formula; space group; case; method; result; experimental value
Co3FeMnNi3; P4mm; +4.5% axial strain in the [001] direction; DFT-PBEsol; "length of lattice vector a 3.432 Å; length of lattice vector c 7.268 Å; ρ_calc 8.991 g/cc; average nearest-neighbor distance 2.427 Å; smallest first-neighbour distance of manganese 2.427 Å; longest Mn–neighbour distance in the first coordination sphere 2.512 Å"; -
NbO4Sc; P2_1; -; DFT-HSE06; computed Eg^dir 4.112 eV; NbO4Sc (P2/c): optical gap = 4.8 eV (from a fit with excitons, not a Tauc plot, at room temperature, by diffuse reflectance, on a powder)
C3Ti4; R3m; -; DFT-PBEsol; "ρ_calc 4.775 g/cc; average nearest-neighbor distance 2.082 Å; length of lattice vector a 3.062 Å; length of lattice vector c 29.23 Å; average distance from the Ti site to its first coordination shell 2.132 Å"; -
NbWO4; Cmmm; +1.2% biaxial strain in the (001) plane; DFT-PBEsol; "longest W–neighbour distance in the first coordination sphere 2.040 Å; lattice strain perpendicular to the (001) planes -0.858 %"; -
Al4As3Sb; P-43m; +3% axial strain in the [001] direction; DFT-PBE; volume per atom 25 Å^3/atom; -
NV; P4/nmm; -; DFT-PBE; "Fermi-level density of states 0.769 states/eV per atom; average electron speed at the Fermi level 4.528 10⁵ m/s; E − E_rocksalt -16.15 meV/atom"; -
RbMgHBr2; Pmmm; -; DFT-PBEsol; E_form -1.2 eV/atom; -
Cr2KLaO6; P4/mmm; P = 2 GPa; DFT-r2SCAN; "DOS near EF (about ±0.2 eV) 0.358 states/eV per atom; spin polarisation of the electronic states near the Fermi level 100 %; largest atomic spin magnetic moment 1.642 Bohr magnetons"; -
CuNd2O4; I4/mmm; -; DFT-PBEsol; "ρ_calc 7.746 g/cc; average nearest-neighbor distance 2.148 Å; length of lattice vector a 3.894 Å; length of lattice vector c 11.76 Å; mean distance between the neodymium site and the 8 closest atoms 2.448 Å"; density = 7.3 g/cm³ (tetragonal), a = 3.949, c = 12.187 Å (293 K, diffraction)
Al2PSb; P3m1; -; DFT (LDA); volume per atom 24 Å^3/atom; -
Ga2O6PbZn; P-6m2; -; DFT-PBEsol; computed energy band gap 0.0 eV; -
NbPtRu2; Fm-3m; -; DFT (LDA); lowest zone-centre optic mode frequency (negative when imaginary) 126.0 cm-1; -